DFT results

Q: What does r²SCAN+rVV10 give for tetragonal Bi1 Lu2 O2 [I4/mmm]?
A: The volume is 19 Å³/atom.

Q: What does r²SCAN+rVV10 give for trigonal Li2 Pb1 Se2 [P3̄m1]?
A: The Fröhlich coupling α of the electrons is 1.36, the binding of the electrons' large polaron is 31.2 meV, the Fröhlich coupling α of the holes is 1.87, the binding of the holes' large polaron is 42.0 meV, the mean energy of the longitudinal polar phonons is 22 meV and the static permittivity behind the polarons is 26.1.

Q: What does a learned potential, on a structure that the potential relaxed and DFT didn't give for YScNbH3 [P4/nmm]?
A: The volume by a learned potential, on a structure that it relaxed and DFT didn't is 12.98 Å³ per atom, the formation energy by a learned potential, on a structure that it relaxed and DFT didn't is -0.492 eV per atom and the energy above rivals by a learned potential, on a structure that it relaxed and DFT didn't is 75 meV per atom.

Task: estimate the r²SCAN+rVV10 result for trigonal C4 K4 Pd1 Rh1 [P3̄m1].
Answer: energy of formation 0.1 eV/atom

Q: What does r²SCAN+rVV10 give for monoclinic F4 In1 Nb1 O1 [P2₁/c]?
A: The volume is 16 Å³/atom.

Task: estimate the HSE06 result for rocksalt calcium oxide [Fm3̄m].
Answer: computed least direct gap 5.73 eV, density 3.37 g/cm³ and energy above competing phases -919 meV/atom
In experiments on CaO (Fm-3m), the smallest direct gap is 7.08 eV (assigned to Γ though others put the least direct gap at X, at an unstated temperature) and the density is 3.3453 g/cm³ (rock salt, 299 K, X-ray density).

Q: What does Pollmann-Büttner model on r²SCAN+rVV10, with the ions' screening give for rhombohedral ordered Sr₀.₅Ca₀.₅O [R3̄m]?
A: The binding energy of the direct exciton with the ions' screening is 0.1522 eV and the radius of the direct exciton with the ions' screening is 5.0 Å.

Q: What does r2SCAN give for orthorhombic Cu1 Rb1 Se4 Sm2 [Cmcm]?
A: The volume is 28 Å³/atom.
In the lab, it shows a volume of 27.01 Å³/atom (diffraction).

Task: estimate the LDA result for orthorhombic Bi3 Hf2 Ni3 [Imm2].
Answer: computed band gap 0.0 eV

Task: estimate the HSE06 result for NbOBr3 [Ama2].
Answer: computed least direct gap 1.96 eV

Task: estimate the HSE06 result for trigonal Li1 Na1 Se2 Zn1 [P3m1].
Answer: volume 21 Å³/atom

Q: What does r²SCAN, of the electrons alone, at long wavelengths give for K2CdSn4 [Imm2]?
A: The birefringence is 1.098 and the refractive index is 3.279.

Q: What does HSE06 give for trigonal As2 Cl9 Rb3 [P3̄m1]?
A: The computed band gap is 3.1 eV.

Q: What does phonons alone in PBEsol, at 300 K give for hexagonal B1 Be1 Nb1 [P6̄m2]?
A: The mean free path of electrons at 300 K is 40.3 nm.

Q: What does anisotropic Eliashberg theory in r²SCAN give for tetragonal Na1 Pb4 S5 [I4/m]?
A: The superconducting temperature by anisotropic Eliashberg theory in r2SCAN is 2.3 K.

Task: estimate the PBEsol result for cubic Ga1 Ge1 Ir1 [F4̄3m].
Answer: volume 17 Å³/atom